DFT results

crystal & space group & system & lab value & functional & remark & result \\
\hline
Sc4PdNi2Cu & R-3m & +3% shear strain between [0001] and [1-100] & - & DFT-LDA & - & D(E) averaged from about 0.2 eV below to about 0.2 eV above E$_{F}$ 0.690 states/eV per atom \\
Au$_{4}$BrCl$_{3}$ & Amm2 & - & - & M05-2X & - & calculated VBM–CBM gap 4.7 eV \\
Au$_{3}$VSe$_{4}$ & P$\bar{4}$3m & (110) in-plane biaxial strain of +1.5% & - & DFT (PBEsol) & without LO-TO splitting & highest-frequency Γ mode without LO–TO splitting 285 cm^-1 \\
SnB2TiO6 & R-3 & +1.6% biaxial strain in the (11-20) plane & - & DFT (PBEsol) & without LO-TO splitting & highest-frequency Γ mode without LO–TO splitting 1200 cm^-1 \\
Zn$_{2}$GeSiN$_{4}$ & I$\bar{4}$2m & -3% uniaxial deformation along [001], cell otherwise fixed & - & optB86b-vdW & - & calculated minimum vertical band gap 1.974 eV \\
Ag$_{2}$B & Fm$\bar{3}$m & - & - & HISS & - & calculated VBM–CBM gap 0.0 eV \\
Ir$_{2}$CoNi & C2/m & uniaxial [100] strain of +0.75% & - & DFT-LDA & - & D(E) averaged from about 0.2 eV below to about 0.2 eV above E$_{F}$ 1.524 states/eV per atom; average Fermi velocity 3.034 10⁵ m/s; spin polarization near E$_{F}$ -10.37 %; maximum site-projected spin moment 1.400 μ_B \\
chalcopyrite copper aluminum telluride & - & - & - & DFT (PBEsol) & without LO-TO splitting & highest-frequency Γ mode without LO–TO splitting 315 cm^-1 \\
K6B2SbAsP2 & P1 & - & - & DFT (PBEsol) & - & direction-averaged optical dielectric constant 4.849; zero-frequency electronic refractive index (directional average) 2.202 \\
KMg$_{4}$Sb$_{3}$ & P4/mmm & external pressure of 2 GPa & - & hybrid DFT (HSE06) & - & lowest zone-center optical phonon frequency (negative if imaginary) 59.11 cm^-1 \\
ScV$_{3}$N$_{4}$ & Cmmm & - & - & DFT (PBEsol) & - & bulk modulus B$_{0}$ 306 GPa \\
LaTi$_{2}$GaC & P4/mmm & - & - & PET-OMat-S (machine-learned potential) & without LO-TO splitting & highest-frequency Γ mode without LO–TO splitting 516 cm^-1 \\
MgB2GeN4 & I-42m & - & - & M06-2X & - & calculated minimum vertical band gap 7.301 eV \\
YRhAuAg & Pmmm & - & - & DFT (PBEsol) & - & D(E) averaged from about 0.2 eV below to about 0.2 eV above E$_{F}$ 0.111 states/eV per atom; shear modulus (VRH average) 55.16 GPa; Young's modulus (Voigt–Reuss–Hill average) 146.0 GPa; direction-averaged ω$_{p}$ 3.253 eV; orientation-averaged ρλ product 39.19 10⁻¹⁶ Ω m²; Poisson's ratio (Hill) 0.323 \\
monoclinic Cd1 Cu2 Ge1 S1 Se3 & No. 8 & - & - & DFT (PBEsol) & - & E$_{form}$ -0.3 eV atom⁻¹ \\
magnesiocoulsonite (MgV$_{2}$O$_{4}$) & - & uniaxial [001] strain of -0.8% & - & SevenNet-0 (machine-learned potential) & not the ground state & lowest zone-center optical phonon frequency (negative if imaginary) -48.29 cm^-1 \\
BeMgSnSiP$_{4}$ & I$\bar{4}$ & - & - & PET-MAD-S 1.6 (machine-learned potential) & - & E$_{form}$ -0.4 eV atom⁻¹ \\
Sc$_{2}$ZrPd$_{3}$ & Immm & - & - & PET-OMat-S (machine-learned potential) & - & highest Γ-point phonon frequency of the simulation cell 212.2 cm^-1 \\
black phosphorus & - & - & - & LDA (VWN) & - & D(E) averaged from about 0.2 eV below to about 0.2 eV above E$_{F}$ 0.037 states/eV per atom \\
YMnFeAl2C & Pmmm & - & - & PET-OMat-S (machine-learned potential) & - & highest Γ-point phonon frequency of the simulation cell 679.0 cm^-1 \\
CaGeO3 perovskite & Pnma & -0.75% biaxial strain in the (100) plane & - & evGW0@PBEsol & - & calculated minimum vertical band gap 4.611 eV \\
Pb$_{2}$Sn$_{2}$SeS$_{2}$Te & Cm & - & - & r2SCAN+rVV10 & - & energy relative to the composition-weighted average of Pb$_{2}$Sn$_{2}$S$_{3}$Te and Pb$_{2}$Sn$_{2}$Se$_{3}$Te in their Cm forms -0.971 meV atom⁻¹ \\
Ge$_{3}$S$_{3}$Se$_{2}$Te & P3m1 & - & - & r2SCAN+rVV10 & - & calculated density 5.018 g/cm³; average nearest-neighbour interatomic distance 2.521 Å; cell length a 3.501 Å; c 18.70 Å; ⟨d$_{NN}$⟩ (Ge site, 6-fold coordination) 2.553 Å \\
Ir$_{5}$Tl & Cmmm & - & - & DFT (r2SCAN) & - & calculated density 20.95 g/cm³; average nearest-neighbour interatomic distance 2.695 Å; cell length a 3.934 Å; lattice parameter b 12.01 Å; c 3.911 Å; ⟨d$_{NN}$⟩ (Ir site, 12-fold coordination) 2.784 Å \\
Ti2Ru3IrAl2 & P4/mmm & - & - & OFR2 & - & E$_{form}$ -0.8 eV atom⁻¹ \\
LaBiRuAlO$_{6}$ & R3 & external pressure of 6 GPa & - & DFT (PBEsol) & - & magnetic moment 0.1 μ_B/atom \\
Ti2PtAl3 & Cmmm & - & - & HISS & - & D(E) averaged from about 0.2 eV below to about 0.2 eV above E$_{F}$ 0.278 states/eV per atom \\
SrGeSSe & P4/mmm & - & - & WC & - & E$_{form}$ -1.1 eV atom⁻¹ \\
TiTaNbMo3 & Cmm2 & - & - & hybrid DFT (HSE06) & - & volume 16 Å^3/atom \\
BaSrAuAs & F-43m & - & - & PET-MAD-S 1.6 (machine-learned potential) & - & shear modulus (VRH average) 23.05 GPa; Young's modulus (Voigt–Reuss–Hill average) 58.40 GPa; elastic constant C$_{11}$ 91.23 GPa; elastic constant C$_{12}$ 16.96 GPa; elastic constant C$_{44}$ 16.58 GPa; Poisson's ratio (Hill) 0.267 \\
auric oxide (Au$_{2}$O$_{3}$) & Fdd2 & - & volume 12.95 Å³/atom (diffraction) & PET-OMAD-S (machine-learned potential) & - & volume 13 Å^3/atom \\
AgAlSe$_{2}$O$_{8}$ & C2/m & - & - & DFT (PBEsol) & without LO-TO splitting & highest-frequency Γ mode without LO–TO splitting 927 cm^-1 \\